DFT results

Calculations on GaInSb2 (space group No. 156) ([11-20] axis strained uniaxially by -2%) with PBEsol yield a cell length a of 4.454 Å, a cell length c of 7.377 Å, a crystallographic density Dx of 5.685 g/cm^3, an average distance from each atom to its closest neighbor of 2.689 Å, a shortest bond length from Sb to its first coordination sphere of 2.655 Å and a first-shell Sb bond distance (max.) of 2.820 Å. Calculations on orthorhombic NiTiSi (space group No. 62) (ε_biax = -2% in the (001) plane) with PBEsol yield a mean atomic volume of 12.5 Å³ per atom. Measurements on unstrained NiTiSi (Pnma) find a volume of 13.19 Å³/atom (diffraction). With PET-OMAD-S (machine-learned potential), we obtain for TaZrSi4 (space group No. 22) a formation energy per atom of -0.61 eV/atom. Calculations on GaIn3Sb4 (space group No. 215) with MACE-MPA-0+D3(BJ) (machine-learned potential) yield a formation energy per atom of -0.06 eV/atom.